## EuIG (europium iron garnet)
PBE0 results
calculated least direct gap: 3.76 eV

## cesium sulfate in #62
RPBE results
remark: the highest of several in any direction
LO phonon at Γ: 1076 cm⁻¹

## rock salt sodium bromide in #225
PET-MAD, Reuss's bound at 300 K, on a structure that the potential relaxed and DFT didn't results
bulk modulus: 20 GPa
experimental value: bulk modulus 20.31 GPa (NaCl structure, Murnaghan fit to 45 kbar, piston displacement compression)

## titanium indium carbide Ti$_2$InC in #194
optB86b-vdW results
volume: 14.9 Å³ per atom

## cesium silver bismuth bromide in #225
r2SCANh results
calculated band gap: 2.22 eV
experimental value: band gap 2.05 eV (cubic double perovskite, powder, UV-Vis absorption)

## 2H-gallium(II) sulfide
vdW-DF-cx results
isotropic shear modulus: 21.6 GPa
isotropic Young's modulus: 52.9 GPa
isotropic Poisson's ratio: 0.227
elastic constant C11: 112 GPa
elastic constant C12: 28.5 GPa
elastic constant C13: 9.0 GPa
experimental value: C11 122 GPa (Brillouin scattering by Polian et al.), C12 33 GPa (295 K, ultrasound), C13 15 GPa (295 K, ultrasound)

## dwornikite (NiSO$_4$·H$_2$O)
PBE0 results
remark: in its own antiferromagnetic order
net moment: 0.00 μB per atom

## GdScS3 in Pnma
PBE results
lattice constant a: 7.068 Å
lattice constant b: 9.552 Å
lattice constant c: 6.430 Å
experimental value: a = 7.036, b = 9.457, c = 6.383 Å (diffraction, on the paper's own axes)

## tetragonal lead titanate
r2SCAN0 results
volume: 13.0 Å³ per atom
experimental value: volume 12.67 Å³/atom (158 K, diffraction)

## L12 Au$_3$Pd in #221
revPBE results
energy of formation: -0.07 eV per atom
experimental value: Au3Pd (alloy, Fm-3m): formation enthalpy -32 kJ/mol, or -0.082 eV/atom (298 K, direct reaction calorimetry)

## δ-AuSn in P63/mmc
r2SCAN, corrected for spin-orbit coupling results
energy of formation: -0.14 eV per atom
experimental value: formation enthalpy -30.51 kJ/mol (273 K, liquid-metal solution calorimetry)

## antifluorite sodium oxide
r2SCAN+D4 results
energy of formation: -1.38 eV per atom
experimental value: formation enthalpy -418 kJ/mol (298 K, NIST-JANAF thermochemical tables)

## Ba2V2Te2O11 in P21/m
HSE06 results
calculated least direct gap: 4.71 eV

## MnSiO3 in P21/c
LAK, Reuss's bound, as under hydrostatic pressure results
bulk modulus: 69 GPa
experimental value: bulk modulus 102 GPa (clinopyroxene P21/c)

## cubic potassium niobate
rVV10 results
lattice constant a: 4.037 Å
experimental value: a = 4.007 Å (perovskite, single lattice constant given, cubic cell implied)

## rutile manganese(II) fluoride
vdW-DF3-opt2 results
remark: in its own antiferromagnetic order
net moment: 0.00 μB per atom